DFT results

PBE predicts that SnPb₃F₈ in No. 221 has a CBM effective mass of 0.68 m_e.
LAK gives a neutral gallium interstitial (Gaᵢ) in In₃Ga₂AlP₆ in No. 156 (supercell of 36 atoms) (remark: doubtful) a cell spin magnetic moment of 0.375 μB and a largest atomic spin magnetic moment of 0.051 μB.
r2SCAN predicts that a (001)-oriented B-phase VO₂ surface (18.5 Å slab) has a total magnetic moment per atom of 0.33 μ_B/atom.
r2SCAN predicts that ordered Sc₀.₈In₀.₂N in No. 139 has a cell volume per atom of 11.6 Å^3/atom.
HSE06@PBE gives a two-dimensional crystal of BP in No. 187 (2-layer stack) a theoretical smallest valence-to-conduction band gap at the same k-point of 1.134 eV. Experimentally, BP (F-43m) has a smallest direct gap of 4.25 eV (film, photo- and electroreflectance).
PBEsol predicts that a (110)-oriented Sc₂InN₃ surface in No. 139 (6.8 Å slab) has an electron affinity of 2.83 eV.
PET-MAD-S 1.6+D3(BJ) (machine-learned potential) predicts that ordered Ga₀.₂₅Al₀.₇₅N in No. 156 has a cell volume per atom of 10.6 Å^3/atom.
PBEsol gives InGaS₃ in No. 161 a direction-averaged hole mass m_h (harmonic mean) of 0.609 m_e, a Voigt–Reuss–Hill shear modulus of 25.96 GPa, an E_VRH of 70.86 GPa, an elastic tensor component C11 of 142.1 GPa and an elastic tensor component C12 of 82.69 GPa.